DFT results

Q: What does mBEEF give for HfSn2GeO8 (Immm)?
A: The electron effective mass is 0.29 m_e.

Q: What does DFT-PBEsol give for a Co3Ni(11-20) slab (R-3m) (6.1 Å thick film)?
A: The density of states within about 0.2 eV of the Fermi level is 1.212 states/eV per atom, the spin polarisation near the Fermi level is -68.87 % and the largest spin moment on one atom is 1.902 μB.

Task: estimate the DFT-PBEsol result for a thin film exposing the (11-20) face of PdTe (roughly 10 Å in thickness, outermost Pd sites occupied by Fe).
Answer: work function 4.62 eV

Q: What does DFT-r2SCAN give for magnesium-site sodium in Mg2Pb5Se7 (P-1) (1 out of 4)?
A: The lattice constant a is 4.218 Å, the lattice constant b is 7.355 Å, the lattice constant c is 12.83 Å, the mean distance from the doped site to its 6 nearest neighbours is 3.017 Å and the change in volume per atom is 0.331 %.

Task: estimate the DFT-r2SCAN result for Co4Ni2Al9 (R3).
Answer: formation energy -0.48 eV/atom

Q: What does DFT-HSE06 give for a neutral missing oxygen atom (2-fold site) in LiCa2ReO6 (C2/m) (periodic cell with 40 atoms)?
A: The calculated widest gap near the Fermi level is 1.947 eV, the calculated gap between filled and empty levels is 0.148 eV, the net spin moment of the cell is 2 μB and the largest spin moment on one atom is 0.441 μB.

Task: estimate the DFT-HSE06 result for a WRu2Si(110) slab (P4/mmm) (6.0 Å thick film).
Answer: calculated band gap 0.00 eV

Task: estimate the r2SCAN-L result for Ba4Sr4SiGe3 (P-43m) (remark: doubtful: it includes the strain energy of another functional's geometry).
Answer: energy of mixing from BaSrSi and BaSrGe in the F-43m structure -0.094 meV/atom

Task: estimate the r2SCAN0 result for CdZn2SeTe2 (I-4m2).
Answer: calculated widest gap near the Fermi level 2.789 eV and calculated gap between filled and empty levels 2.789 eV

Task: estimate the HSE12s result for a neutral Ag interstitial in Ag2CuAl9 (P-3) (36-atom cell).
Answer: density of states within about 0.4 eV of the Fermi level 0.293 states/eV per atom

Task: estimate the optPBE-vdW result for Cd2SnSe3S (Cm) (remark: doubtful: it includes the strain energy of another functional's geometry).
Answer: energy of mixing from Cd2SnSe4 and Cd2SnS4 in the I-42m structure 1.791 meV/atom

Task: estimate the PBEsol+SOC result for a Co8N(111) slab (Fm-3m) (4.1 Å thick film).
Answer: magnetic moment 1.30 μB/atom

Task: estimate the DFT-r2SCAN result for Mg2Sn2GeO8 (C2/m).
Answer: electron effective mass 0.32 m_e

Task: estimate the r2SCAN+D3(BJ)-ATM result for a neutral missing oxygen atom (2-fold site) in K2MoO3S (C2/m) (relative to the pure elements, supercell of 28 atoms).
Answer: formation energy 5.07 eV

Task: estimate the DFT-HSE06 result for a RbNaO(100) slab (P4/nmm) (6.1 Å thick film).
Answer: mean distance to the nearest neighbour 2.471 Å, distance between the film's outermost nuclei 5.214 Å and shortest distance between two atoms 2.204 Å

Q: What does PET-OMAD-S (machine-learned potential) give for Mg2Cd4S5Te (Cm)?
A: The shear modulus (Hill average) is 16.07 GPa, the Young's modulus (Hill average) is 43.84 GPa, the highest zone-centre vibration of the computed cell is 361.2 cm⁻¹, the Poisson's ratio (Hill average) is 0.364, the longitudinal speed of sound in a polycrystal is 4.202 km/s and the transverse speed of sound in a polycrystal is 1.941 km/s.

Task: estimate the DFT-PBEsol result for a neutral missing tellurium atom (site 2 of 2) in Y8CGe3Te4 (R-3m) (periodic cell with 32 atoms) (remark: doubtful: the moment doesn't fit the electron count, so bands are partly filled on this k-mesh).
Answer: net spin moment of the cell 0.963 μB and largest spin moment on one atom 0.034 μB

Task: estimate the MACE-MPA-0 (machine-learned potential) result for ZrSnS4 (Imma).
Answer: lowest optical phonon at the zone centre (negative if imaginary) 50.44 cm⁻¹

Task: estimate the DFT-r2SCAN result for Pb (I41/amd).
Answer: volume 32.2 Å³/atom
Experimentally, Pb (Fm-3m) has a volume of 30.33 Å³/atom (diffraction).

Q: What does EAM (force field) give for ordered W0.625Mo0.375 (P4/mmm)?
A: The volume is 15.9 Å³/atom.

Task: estimate the DFT-r2SCAN result for a Sc2SbTe(11-20) slab (R3m) (4.0 Å thick film).
Answer: work function 4.05 eV

Task: estimate the MACE-MPA-0 (machine-learned potential) result for a Fe2Pt2Ni5(100) slab (C2/m) (12.0 Å thick film).
Answer: surface energy 1.70 J/m2

Task: estimate the r2SCAN+D3(BJ) result for tantalum-site lanthanum in 2Ha-TaSe2 (1 out of 8).
Answer: substitution energy -0.04 eV

Task: estimate the DFT-HSE06 result for Co4ZrNbGe4 (Cmmm).
Answer: calculated band gap 0.00 eV